Zn2MgCd3Se5Te (space group Cm); HSE06; ρ 5.106 g/cm^3; mean nearest-neighbour distance 2.550 angstrom; a 14.16 angstrom; unit cell dimension b 4.269 angstrom; cell length c 12.07 angstrom; ∠(a, c) of the conventional cell 115.3 °
Al2Fe3Si3 (space group P-1), point defect Sb(Si) (6-fold site), 1/12 substitution; AM05; M_tot per cell 0.987 Bohr magnetons; highest spin magnetic moment among all atomic sites 0.341 Bohr magnetons
WZrMn2O8 (space group Cmmm), (010) facet, t_film = 7.0 Å; HSEsol (remark: not the ground state); ionisation energy 7.96 eV
Al5Ir6Zr (space group Cmmm), (010) facet, t_film = 6.3 Å; r2SCAN; surface energy per unit area 2.42 J m-2
PtIr (space group R-3m); MGGAC; calculated VBM–CBM gap 0.00 eV
InZr3N (space group Cmcm), point defect V(Zr)⁰ (15-fold site), 30-atom host supercell, chemical potentials taken from the elemental phases; OFR2 (remark: doubtful: it includes the strain energy of another functional's geometry); defect formation enthalpy ΔH_f 3.31 eV
AlZnCuPd (space group P4mm), point defect Li(Zn), 1/8 substitution; PBEsol; mean density of states in a window of roughly ±0.4 eV centred on E_F 0.279 states/eV per atom
Cu2I3 (space group Cc), point defect Ag(Cu) (site 2 of 2), 1/12 substitution; HSE06; mean density of states in a window of roughly ±0.4 eV centred on E_F 0.717 states/eV per atom
Ti6O (space group Cmmm); r2SCAN; atomic volume 15.0 Å³ per atom [measured: Ti6O (P-31m): volume 15.43 Å³/atom (diffraction)]
Rh3TiHfY (space group I4/mmm); PBEsol; mean density of states in a window of roughly ±0.4 eV centred on E_F 0.814 states/eV per atom; energy relative to the composition-weighted average of YHf2Rh3 and YTi2Rh3 in their P4/mmm forms 12.42 meV/atom
HgMg3Te2Se2 (space group Cmm2); mBEEF; atomic volume 30.4 Å³ per atom
GaRh2YSi (space group P4/nmm), (100) facet, t_film = 6.1 Å; PET-OMat-S (machine-learned potential); surface energy per unit area 1.42 J m-2